Q: What does B1WC give for the zinc thallium aluminum chloride Zn2TlAlCl4 (Cm) (on the lattice of Hg2TlAlCl4)?
A: The calculated smallest direct gap is 1.715 eV.

Task: estimate the vdW-DF-C09 result for ordered Sn0.6Si0.4 (R-3m) (-1% biaxial strain in the (0001) plane).
Answer: volume 28.8 Å³/atom

Task: estimate the r2SCAN meta-GGA result for the Sr-Mg-Sn compound Sr2MgSn3 (Cm).
Answer: bulk modulus 37 GPa

Task: estimate the OFR2 result for the cesium potassium rhodium fluoride CsKRhF6 (P3m1).
Answer: magnetic moment 0.11 μB/atom

Q: What does HSE06+D3(BJ) give for WReS2Te2 (P-3m1)?
A: The calculated band gap is 0.00 eV.

When unstrained NbS3 (type II, P21/m) is measured, the band gap is 0.38 eV (Peierls gap 2Δ of the charge-density-wave state).
Task: estimate the SCAN+rVV10 result for NbS3-I (P-1) (+0.8% biaxial strain in the (001) plane).
Answer: calculated smallest direct gap 0.818 eV

Q: What does r2SCAN meta-GGA give for BeHgGe2N4 (C222)?
A: The volume is 16.1 Å³/atom.

Q: What does r2SCAN meta-GGA give for the Mo-Co-Ir compound Mo4Co3Ir3 (P3m1)?
A: The calculated band gap is 0.00 eV.

Task: estimate the DFT (PBEsol) result for LiMgPdSn-type MnFeCoGa.
Answer: volume 11.1 Å³/atom

Task: estimate the DFT (PBEsol) result for the La-Co compound LaCo (P63/mmc) (+1% biaxial strain in the (0001) plane).
Answer: strain normal to the (0001) plane -0.657 %

Task: estimate the r2SCAN+rVV10 result for the V-Mn-Co compound V6MnCo (Cmmm) (+1.5% biaxial strain in the (010) plane).
Answer: density of states within about 0.4 eV of the Fermi level 0.874 states/eV per atom, energy relative to the unstrained cell 7.582 meV/atom and mean in-plane stress, positive in tension 6.442 GPa

Experimentally, MoSe2 (P63/mmc) has a formation enthalpy of -234.2 kJ/mol (powder, 298.15 K, fluorine-combustion calorimetry).
Q: What does DFT-LDA give for MoSe2 (C2/m)?
A: The formation energy is -0.57 eV/atom.

Q: What does PBEsol+DMFT give for the vanadium cobalt germanide VCo6Ge (P4/mmm) (-0.5% biaxial strain in the (001) plane)?
A: The largest lasting moment of a d shell in the paramagnet is 0.830 μB, the largest instantaneous moment of a d shell is 1.846 μB and the mass enhancement of the quasiparticles is 1.774.

Q: What does r2SCAN+rVV10 give for the Re-Ni compound ReNi4 (I4/m)?
A: The density of states within about 0.2 eV of the Fermi level is 0.630 states/eV per atom.

Q: What does BEEF-vdW give for YTlSeTe (P-6m2)?
A: The lowest optical phonon at the zone centre (negative if imaginary) is 30.26 cm⁻¹.

Q: What does DFT (PBEsol) give for Cd4Mn6TeS3Se6 (Pm) (spins ferromagnetic)?
A: The volume is 25.5 Å³/atom.

Task: estimate the DFT (PBEsol) result for the Co-Pd-In compound CoPd4In (Cmmm).
Answer: longitudinal speed of sound in a polycrystal 4.792 km/s, transverse speed of sound in a polycrystal 2.306 km/s and elastic Debye temperature 315.2 K

Task: estimate the SevenNet-0+D3(BJ) (machine-learned potential) result for the calcium aluminum tantalum oxide Ca2AlTaO6 (Fm-3m).
Answer: bulk modulus 184 GPa

Task: estimate the revTPSS result for BeSiSb2 (Amm2).
Answer: formation energy 0.16 eV/atom

Task: estimate the DFT-LDA result for C8H4N2 (P21/c) (remark: doubtful: it includes the strain energy of another functional's geometry).
Answer: formation energy 0.14 eV/atom

Task: estimate the HISS result for the Mn-Fe-Pt-Ni compound Mn2FePtNi8 (Cm) (+1.6% biaxial strain in the (100) plane, other dimensions held).
Answer: density of states within about 0.4 eV of the Fermi level 0.217 states/eV per atom, spin polarisation near the Fermi level -11.51 % and largest spin moment on one atom 4.079 μB

Task: estimate the HSE06 hybrid DFT result for the cadmium tin zinc oxide CdSnZn2O4 (P2/m).
Answer: onset of strong absorption (10 per μm) 2.102 eV, reflectance at 589 nm 27.65 %, refractive index at 589 nm 3.139, extinction coefficient at 589 nm 0.472, refractive index at 193 nm 1.772 and extinction coefficient at 193 nm 1.190

Task: estimate the r2SCAN meta-GGA result for Nb7Ni6 (R-3m) (at 20 GPa).
Answer: change in volume -7.732 %

Task: estimate the BEEF-vdW result for Ga3B5N6Sb2 (Pm) (at 2.5 GPa).
Answer: density of states within about 0.4 eV of the Fermi level 0.149 states/eV per atom